DFT results

According to r2SCAN+rVV10, from the optical spectrum, Hf₂InNb in P4/mmm has a plasma energy of the free electrons of 4.61 eV.
According to PBEsol, from the optical spectrum, BaLaCu10 in Pmmm (wavelength: 555, thickness: 200) has a plasma energy of the free electrons of 4.15 eV.
At the r2SCAN, from the optical spectrum level, Ca₇O₂Sb₃ in Cmmm shows a plasma energy of the free electrons of 2.17 eV.
According to r2SCAN, from the optical spectrum, AlMn₅ in Cmmm has a plasma energy of the free electrons of 3.72 eV.
According to r2SCAN, from the optical spectrum, TbWC2 in Pnma has a plasma energy of the free electrons of 3.20 eV.
At the r2SCAN, from the optical spectrum level, CuZr4S8 in P3m1 shows a plasma energy of the free electrons of 2.10 eV.
At the r2SCAN, from the optical spectrum level, Al₂Ir₃Ti in P3̄m1 shows a plasma energy of the free electrons of 3.04 eV.
According to r2SCAN, from the optical spectrum, AlBCr in Cmcm has a plasma energy of the free electrons of 1.99 eV.
At the r2SCAN, from the optical spectrum level, Rb3O in P63/mcm shows a plasma energy of the free electrons of 1.95 eV.
According to r2SCAN, from the optical spectrum, Al₂Cu₅Pd in P4/mmm has a plasma energy of the free electrons of 6.94 eV.
At the r2SCAN, from the optical spectrum level, Pd₃Te in I4̄ shows a plasma energy of the free electrons of 2.12 eV.
According to r2SCAN, from the optical spectrum, C₃NTi₄ in R3̄m has a plasma energy of the free electrons of 4.45 eV.
According to r2SCAN, from the optical spectrum, In₈S in I4/mmm has a plasma energy of the free electrons of 5.96 eV.
At the r2SCAN, from the optical spectrum level, BiNi₂O₄ in Fd3̄m shows a plasma energy of the free electrons of 1.16 eV.
At the r2SCAN, from the optical spectrum level, C₃V₄ in Cmmm shows a plasma energy of the free electrons of 3.88 eV.
At the r2SCAN, from the optical spectrum level, C₆Ta₅Zr in C2/m shows a plasma energy of the free electrons of 6.86 eV.
According to r2SCAN, from the optical spectrum, rocksalt lanthanum monoselenide has a plasma energy of the free electrons of 5.46 eV.
According to r2SCAN, from the optical spectrum, TiNbN2 in P4/mmm has a plasma energy of the free electrons of 9.16 eV. In experiments on Ti0.5Nb0.5N (alloy, Fm-3m), the plasma energy is 8.67 eV (film, ellipsometry).
According to r2SCAN, from the optical spectrum, niobium monosulfide (NbS) in P6̄m2 has a plasma energy of the free electrons of 6.09 eV.
At the r2SCAN, from the optical spectrum level, LiNd₂S₃ in Immm shows a plasma energy of the free electrons of 3.78 eV.
According to r2SCAN, from the optical spectrum, Ni3Ti-type Pt₃Ti has a plasma energy of the free electrons of 1.65 eV.
According to r2SCAN, from the optical spectrum, Ho₅Tl₄ in P6₃/mcm has a plasma energy of the free electrons of 2.15 eV.
According to r2SCAN, from the optical spectrum, Cu₄Nd₃Sn₄ in Immm has a plasma energy of the free electrons of 3.00 eV.
According to PBEsol, from the optical spectrum, BaGaK in P3̄m1 (wavelength: 633, thickness: 10) has a plasma energy of the free electrons of 2.62 eV.